[GGA-PBEsol] NiAs-type PtSn (space group P63/mmc), compare: elements: volume calculated with the PBEsol functional = 20.03 Å³ per atom, formation energy calculated with the PBEsol functional = -0.587 eV per atom [measured: volume = 19.78 Å³/atom (diffraction), formation enthalpy = -117 kJ/mol (give or take 0.022, at 298 K, by direct calorimetry)]